Simulation summary

Formula	Symmetry	Case	Functional	Remark	Result	lab value
RbHS	Cmcm	at 1.5 GPa	MS-PBEl	-	volume 26 Å³/atom	-
In3GaTe2Se2	R3m	-	rVV10	-	elastic constant C44 9.38 GPa; Poisson's ratio (Hill average) 0.286	-
1T-TiSe2	-	+3.6% uniaxial strain along [11-20], other dimensions held	r2SCAN	-	density of states within about 0.2 eV of the Fermi level 0.213 states/eV per atom; mean Fermi velocity 2.778 10⁵ m/s	-
BiPb6Ca3Sb2	C2/m	-	HISS	-	volume 30 Å³/atom	-
ZnMg2O3	I4/mmm	-	AM05	-	calculated smallest direct gap 3.262 eV	-
ZrSe3	P21/m	-	rVV10	-	lowest optical phonon at the zone centre (negative if imaginary) 41.59 cm⁻¹	-
Ti2N	P-3m1	-	HSE06	-	volume 12 Å³/atom	Ti2N (I41/amd): volume 12.58 Å³/atom (diffraction)
ScZrSi2P2	P4mm	-	r2SCAN	-	volume 17 Å³/atom	-
CdIn2F4	I4/mmm	+2.4% biaxial strain in the (001) plane	LDA	without LO-TO splitting	highest zone-center phonon 370 cm-1	-
LiScCl4	P2/m	-	rVV10	-	lowest optical phonon at the zone centre (negative if imaginary) 94.40 cm⁻¹	-
VPt2Al	Fm-3m	-	AM05	-	volume 14 Å³/atom	-
ordered LaIn0.5Ga1.5Al2	Amm2	+1.6% uniaxial strain along [001]	PBEsol	-	volume 21 Å³/atom	-